Simulation summary

With GGA-PBEsol, we obtain for hexagonal IrCu (P-6m2, hexagonal) (at the lattice parameters of NiCu) a density of states within about 0.2 eV of the Fermi energy of 0.887 states/eV per atom and a ⟨vF⟩ of 3.966 10⁵ m/s. Calculations on rhombohedral MnCo3PbSi3 (R3, rhombohedral) with GGA-PBEsol yield a density of states within about 0.2 eV of the Fermi energy of 0.587 states/eV per atom, a spin polarization near the Fermi level of -59.71 % and a largest on-site spin moment of 1.477 μ_B. With r²SCAN, we obtain for orthorhombic V3B4 (Immm, orthorhombic) ((010) biaxial strain, ε = +2%) a unit-cell parameter a of 3.029 angstrom, a unit-cell parameter b of 2.997 angstrom, a lattice constant c of 13.43 angstrom, a mass density of 5.343 g/cm3, an average nearest-neighbor distance of 1.977 angstrom and a minimum first-shell coordination distance d_min of B of 1.756 angstrom. Experiment gives V3B4 (Immm) a = 2.982, b = 3.06, c = 13.225 Å (295 K, diffraction, on the paper's own axes). Experiment gives unstrained V3B4 (Immm) a density of 5.5 g/cm³ (specific gravity). Calculations on orthorhombic W3MoS4Se4 (Pmm2, orthorhombic) ((010) biaxial strain, ε = +1%) with GFN1-xTB (tight binding) yield a calculated energy gap of 1.17 eV. With CHGNet 0.3.0 (machine-learned potential), we obtain for MnP-type NiSi (remark: doubtful: it relaxed to a cell whose proportions differ from the given one's by over 8%) an atomic volume of 12.2 A^3/atom. Experimentally, it has a volume of 12.10 Å³/atom (diffraction). Calculations on orthorhombic MgZnSn4O10 (Amm2, orthorhombic) ((001) biaxial strain, ε = -1%) with rigid-ion Morse (force field) yield an energy relative to the unstrained structure of 2.571 meV per atom and a half-trace of the in-plane stress tensor (compression negative) of -3.217 GPa. Calculations on orthorhombic SrCrBO4 (Ccc2, orthorhombic) with r²SCAN yield a largest on-site spin moment of 2.910 μ_B. With GGA-PBEsol, we obtain for monoclinic KLiMn3O6 (C2, monoclinic) an average K-site bond length (6 nearest neighbors) of 2.520 angstrom. With DFT-LDA, we obtain for orthorhombic TiMo (Cmmm, orthorhombic) (under uniaxial strain of -0.5% in the [010] direction) a density of states within about 0.2 eV of the Fermi energy of 1.116 states/eV per atom, a ⟨vF⟩ of 4.758 10⁵ m/s, an energy relative to the unstrained structure of 0.455 meV per atom and a stress along the uniaxial loading direction (positive for tension) of -0.799 GPa. With optB88-vdW, we obtain for tetragonal Mn2FePd (P4/mmm, tetragonal) a D(EF) of 0.698 states/eV per atom, a ⟨vF⟩ of 2.710 10⁵ m/s, a spin polarization near the Fermi level of 60.92 % and a largest on-site spin moment of 3.298 μ_B. With RPBE, we obtain for monoclinic YInGa4Al2N8 (Cm, monoclinic) (remark: doubtful: it includes the strain energy of another functional's geometry) a heat of formation of -0.66 eV/atom. With r²SCAN, we obtain for orthorhombic PbZrO3 (Amm2, orthorhombic) ((001) biaxial strain, ε = +1.6%) a hole effective mass (harmonic mean over directions) of 0.636 mₑ and a half-trace of the in-plane stress tensor (compression negative) of 4.204 GPa. Calculations on CdHgBr4 (C2/m) with DFT-LDA (remark: without LO-TO splitting) yield a highest phonon wavenumber at q = 0 (without LO–TO splitting) of 167 cm-1. Calculations on orthorhombic AlAsS4 (Cmmm, orthorhombic) (at the lattice parameters of AlVS4) with GGA-PBEsol yield a density of states within about 0.2 eV of the Fermi energy of 0.408 states/eV per atom. Calculations on Pb4Sn2Nb2O13 (Imm2) with GGA-PBEsol yield a hole effective mass (harmonic mean over directions) of 1.157 mₑ. With GGA-PBE, we obtain for a two-dimensional (2D) nanosheet of PtSSe an average in-plane Young's modulus of the sheet of 70.96 N/m. With PBE+D3, we obtain for rhombohedral Al2SeS (R3m, rhombohedral) an electron band mass of 0.47 mₑ. Calculations on rhombohedral SiSn (R3m, rhombohedral) ((0001) biaxial strain, ε = -2%) with GFN1-xTB (tight binding) yield an atomic volume of 26.8 A^3/atom. With revPBE, we obtain for hexagonal MnSe (P63/mmc, hexagonal) (at p = 4 GPa) (remark: not the ground state) a net spin moment of 2.13 μB per atom. With HSE06@PBE, we obtain for monoclinic Sr2InTaO6 (C2/m, monoclinic) ((100) biaxial strain, ε = +1%) a calculated energy gap of 5.52 eV. In experiments on unstrained Sr2InTaO6 (P21/c), the band gap is 3.84 eV (powder, diffuse reflectance). With r²SCAN, we obtain for Ba2TiSnO6 (Pmm2) (-0.8% uniaxial strain along [001]) an atomic volume of 13.5 A^3/atom. Calculations on Ta2Nb2ZrWN6 (P-6) with GGA-PBE yield an atomic volume of 11.7 A^3/atom. Calculations on trigonal PbSi5C6 (P3m1, trigonal) with HSE06@PBE yield a calculated energy gap of 0.89 eV. Calculations on monoclinic SnGe3Se4 (Pm, monoclinic) (under uniaxial strain of +2% in the [100] direction) with r²SCAN (remark: doubtful) yield a hole effective mass (harmonic mean over directions) of 0.389 mₑ. With PET-OMAD-S (machine-learned potential), we obtain for orthorhombic HfTiSi2 (Pmc21, orthorhombic) ((001) biaxial strain, ε = -1%) an energy relative to the unstrained structure of 2.525 meV per atom and a half-trace of the in-plane stress tensor (compression negative) of -2.591 GPa. With GGA-PBEsol, we obtain for hexagonal CsVI3 (P63/mmc, hexagonal) (AFM, alternating (10-10) planes) a net spin moment of 0.00 μB per atom. Calculations on delta-ZrH2 (Fm-3m) with GGA-PBEsol (remark: doubtful: the average over energy may be far from the value at the Fermi level itself, and can even change the other way) yield a density of states within about 0.2 eV of the Fermi energy of 0.458 states/eV per atom. Calculations on cubic ZrO2 (Fm-3m, cubic) with HSE yield a calculated energy gap of 5.06 eV. Measurements on ZrO2 (Fm-3m) find a band gap of 5.8 eV (cubic fluorite, indirect). Calculations on MnFeNi2 (Pmmm) (-2.4% biaxial strain in the (001) plane) with GGA-PBEsol yield a net spin moment of 0.00 μB per atom. Calculations on zinc-blende InP ((001) biaxial strain, ε = -0.5%) with PBEsol+D3(BJ) yield an energy relative to the unstrained structure of 0.353 meV per atom and a half-trace of the in-plane stress tensor (compression negative) of -0.450 GPa. With GW (G₀W₀@LDA), we obtain for trigonal Ga2AlPAs2 (P3m1, trigonal) a calculated energy gap of 1.16 eV. With PBE+U, we obtain for hexagonal Eu5CuSb3 (P63/mcm, hexagonal) a heat of formation of -0.85 eV/atom.